KAgBr3 (Pnma)
functional: r²SCAN
total magnetic moment per atom: 0.00 Bohr magnetons per atom

ScNi2CuZn2 (P6/mmm, No. 191)
functional: r²SCAN
total magnetic moment per atom: 0.00 Bohr magnetons per atom

Sr2GeS4 (P21/m)
functional: r²SCAN
total magnetic moment per atom: 0.00 Bohr magnetons per atom

Rb2CoS2 (Ibam, No. 72)
functional: r²SCAN+rVV10
total magnetic moment per atom: 0.00 Bohr magnetons per atom

HgTe (Pnma, No. 62)
functional: r²SCAN+D4
total magnetic moment per atom: 0.00 Bohr magnetons per atom

CuMn2F6 (Cmc21, No. 36)
functional: r²SCAN+U
total magnetic moment per atom: 1.00 Bohr magnetons per atom

FeCuAl2 (Fm-3m, No. 225)
functional: r²SCAN
total magnetic moment per atom: 0.00 Bohr magnetons per atom

YNi4Si2 (I4/mcm, No. 140)
functional: r²SCAN
total magnetic moment per atom: 0.00 Bohr magnetons per atom

MgGa2Te4 (I-4, No. 82)
functional: r²SCAN+rVV10
total magnetic moment per atom: 0.00 Bohr magnetons per atom

BaLa2ZrO6 (R-3, No. 148)
functional: r²SCAN
total magnetic moment per atom: 0.00 Bohr magnetons per atom

Ti3VO8 (C222, No. 21)
functional: r²SCAN
total magnetic moment per atom: 0.00 Bohr magnetons per atom

TlTaSe3 (Cmc21)
functional: HSEsol
total magnetic moment per atom: 0.00 Bohr magnetons per atom

NaYCdO3 (C2/m, No. 12)
functional: r²SCAN+rVV10
total magnetic moment per atom: 0.00 Bohr magnetons per atom

Na5Mn5P4N (Pmmn, No. 59)
functional: r²SCAN
total magnetic moment per atom: 0.00 Bohr magnetons per atom

Mn3Pt4Ga (P4/mmm, No. 123)
functional: GGA-PBE
total magnetic moment per atom: 0.00 Bohr magnetons per atom

ReNi4 (I4/m, No. 87)
functional: r²SCAN
total magnetic moment per atom: 0.00 Bohr magnetons per atom

CuAu3S2 (C2/m, No. 12)
functional: r²SCAN
total magnetic moment per atom: 0.00 Bohr magnetons per atom

KBa2GdSe4 (I4/mmm, No. 139)
functional: r²SCAN+rVV10
total magnetic moment per atom: 0.00 Bohr magnetons per atom

Sr3Fe2O5Br2 (I4/mmm, No. 139)
functional: r²SCAN+rVV10
total magnetic moment per atom: 0.00 Bohr magnetons per atom

CsTlNiF6 (F-43m, No. 216)
functional: r²SCAN+U
total magnetic moment per atom: 0.00 Bohr magnetons per atom

UCu2Si2 (I4/mmm, No. 139)
functional: GGA-PBE
total magnetic moment per atom: 0.00 Bohr magnetons per atom
experimental value: saturation moment per atom = 0.35 μB (single crystal, 2 K, magnetisation)

U2CN (I41/amd, No. 141)
functional: r²SCAN+rVV10
total magnetic moment per atom: 0.70 Bohr magnetons per atom

CsTl4F5 (C2/m, No. 12)
functional: r²SCAN+rVV10
total magnetic moment per atom: 0.00 Bohr magnetons per atom

Li2UF8 (I4/mmm)
functional: r²SCAN
total magnetic moment per atom: 0.00 Bohr magnetons per atom